formula, space group, case, theory, remark, result, experiment
beta-BeO, -, under 10 GPa pressure, Tersoff (force field), -, mean atomic volume 7.6 A^3/atom, BeO (P42/mnm) at ambient pressure: volume = 6.97 Å³/atom (diffraction)
MgZn5Te6, P3m1, -, PET-OMAD-S (machine-learned potential), -, elastic stiffness c44 17.13 GPa; Poisson's ratio (Voigt–Reuss–Hill average) 0.306; polycrystalline longitudinal elastic wave velocity v_l 3.684 km/s; v_t (polycrystal) 1.947 km/s; θ_D^el 211.3 K, -
ordered In0.25Al0.75As0.25Sb0.75, Cm, -, M06, -, theoretical minimum direct band gap 1.445 eV, -
KAuSe2, P4/mbm, -3% biaxial strain in the (100) plane, optB88-vdW, without LO-TO splitting, highest phonon wavenumber at q = 0 (without LO–TO splitting) 225 cm-1, unstrained KAuSe2 (P4/mbm): highest zone-centre phonon = 231 cm⁻¹ (far-infrared absorption)
BeZn3STe3, R3m, -, optB88-vdW, -, hole conductivity effective mass (directional harmonic mean) 0.226 m_e, -
ZnBe4Se2Te3, I-4m2, -, r2SCAN+rVV10+SOC, -, mean atomic volume 21.3 A^3/atom, -
SrBi2In2O7, R32, -, MACE-MPA-0 (machine-learned potential), without LO-TO splitting, highest phonon wavenumber at q = 0 (without LO–TO splitting) 666 cm-1, -
Mn2Ge2STe3, R3m, -, PBEsol+SOC, not the ground state; doubtful, density of electronic states g(E) within roughly 0.2 eV on either side of the Fermi level 0.213 states/eV per atom, -